DFT results

## MgCd₇Se₃Te₅ (Cm)
DFT-HSE06 results
computed widest gap near the Fermi level: 1.515 eV
computed gap between filled and empty levels: 1.515 eV

## yttrium lutetium fluoride YLuF₆ (Fm3̄m)
optB86b-vdW results
computed widest gap near the Fermi level: 6.298 eV
computed gap between filled and empty levels: 6.298 eV

## Mg2Al2Se3Te2 (P-3m1), neutral Al-on-Mg antisite, 36-atom cell
HSE06+D3(BJ) results
remark: doubtful
computed widest gap near the Fermi level: 1.971 eV
net spin moment of the cell: 0.500 μB
largest spin moment on one atom: 0.023 μB

## FrLiWO4 (I-4), neutral Li-on-W antisite, 28-atom cell
DFT-r2SCAN results
remark: doubtful: the cell's symmetry or starting geometry may have kept it from a lower structure
computed widest gap near the Fermi level: 1.931 eV
computed gap between filled and empty levels: 0.164 eV

## HfI4 (P2/c), Zr substituting for Hf, 25% Zr
DFT (LDA) results
computed widest gap near the Fermi level: 1.979 eV
computed gap between filled and empty levels: 1.979 eV

## Ga₇P₃As₃Sb (Imm2), point defect S_{As} (site 2 of 3), site fraction 1/6
DFT-HSE06 results
computed widest gap near the Fermi level: 1.107 eV
computed gap between filled and empty levels: 0.000 eV

## MgZn₅SeTe₅ (P3m1), neutral point defect V_{Te} (site 5 of 5), supercell size: 36 atoms
DFT-HSE06 results
computed widest gap near the Fermi level: 1.966 eV
computed gap between filled and empty levels: 1.966 eV

## škáchaite (CaCoC₂O₆), neutral point defect V_{C}, supercell size: 40 atoms
DFT-HSE06 results
computed widest gap near the Fermi level: 2.244 eV
computed gap between filled and empty levels: 0.254 eV
net spin moment of the cell: 14 μB
largest spin moment on one atom: 2.846 μB

## calcium iodide CaI₂, 2D sheet
HISS results
computed widest gap near the Fermi level: 5.545 eV
computed gap between filled and empty levels: 5.545 eV

## InB₄PSb₄ (I4̄), neutral point defect V_{Sb}, supercell size: 30 atoms
DFT (LDA) results
computed widest gap near the Fermi level: 0.345 eV
computed gap between filled and empty levels: 0.000 eV

## lanthanum yttrium lutetium oxide La₂YLuO₆ (P2₁/c), point defect Eu_{La}, site fraction 1/8
HISS results
remark: doubtful
computed widest gap near the Fermi level: 4.469 eV

## strontium tin oxide Sr₂SnO₄ (P4₂/ncm), point defect Cr_{Sn}, site fraction 1/4
DFT-HSE06 results
remark: doubtful
computed widest gap near the Fermi level: 2.562 eV
measured: undoped Sr2SnO4 (Cmce): optical gap 4.6 eV (roughly, at an unstated temperature, by optical absorption)